r2SCAN run on Ga2AlP3 (Cm) finished: average volume per atom = 20 Å^3/atom
r2SCAN run on Ca3Y (P4/nmm) finished: average volume per atom = 40 Å^3/atom
optB88-vdW run on Ni3Sb4 (C2/m), at 7.5 GPa finished: average volume per atom = 18 Å^3/atom
HSE06 run on W2Ru5 (R-3m), +2.4% biaxial strain in the (0001) plane finished: average volume per atom = 15 Å^3/atom
r²SCAN+D3(BJ) run on NbOBrI2 (C2/m), -1% biaxial strain in the (010) plane finished: average volume per atom = 29 Å^3/atom
r²SCAN+D4+SOC run on C2Sb2O6S2 (C2/c), at 6 GPa finished: average volume per atom = 15 Å^3/atom
PBEsol run on TiVMo2O6 (R3), -2% uniaxial strain along [0001] (remark: doubtful) finished: average volume per atom = 10 Å^3/atom
r2SCAN run on SrMg2Ir4Si4 (I-42m), -1% uniaxial strain along [100] finished: average volume per atom = 18 Å^3/atom
optB86b-vdW run on PtPdLiGa (P4mm) finished: average volume per atom = 14 Å^3/atom
HSE06 run on alpha-BaZrP2O8 finished: average volume per atom = 15 Å^3/atom
PBEsol run on Hf4MoSi3C8 (P3m1) finished: average volume per atom = 13 Å^3/atom
PBEsol run on MoMnAs (F-43m) finished: average volume per atom = 14 Å^3/atom
MACE-MPA-0 (machine-learned potential) run on Ba2PtCuSb2 (P-6m2), -1.5% biaxial strain in the (0001) plane finished: average volume per atom = 29 Å^3/atom
PBEsol run on Co3FePdNi3 (P4mm) finished: average volume per atom = 11 Å^3/atom
PBEsol run on In4SiS4 (Cc), -2% uniaxial strain along [010] finished: average volume per atom = 24 Å^3/atom
CAM-B3LYP run on CsMg4SbBi2 (P4/mmm) finished: average volume per atom = 33 Å^3/atom
GFN1-xTB (tight binding) run on tellurobismuthite (Bi2Te3), +1.6% uniaxial strain along [0001] finished: average volume per atom = 30 Å^3/atom [experimental value: unstrained Bi2Te3 (R-3m): volume 33.87 Å³/atom (diffraction)]
TM run on LaNiRhSn2 (P4/nmm) finished: average volume per atom = 20 Å^3/atom
r2SCAN run on RhNi2Cu2Al5 (P4mm), +1% biaxial strain in the (001) plane finished: average volume per atom = 13 Å^3/atom
BEEF-vdW run on Co7Cu (Fm-3m) finished: average volume per atom = 11 Å^3/atom
LDA run on bixbyite-type Fe2O3 finished: average volume per atom = 9 Å^3/atom [experimental value: Fe2O3 (R-3c): volume 10.04 Å³/atom (diffraction)]
MACE-MPA-0 (machine-learned potential) run on C15 ZrCo2, +0.5% biaxial strain in the (001) plane finished: average volume per atom = 14 Å^3/atom [experimental value: unstrained ZrCo2 (Fd-3m): volume 13.89 Å³/atom (diffraction)]
MACE-MPA-0 (machine-learned potential) run on Pb5SSe2Te2 (R-3m), R-3m order with 14% unlike pairs finished: average volume per atom = 32 Å^3/atom
rigid-ion Morse (force field) run on ZnTiO3 (R-3) finished: average volume per atom = 10 Å^3/atom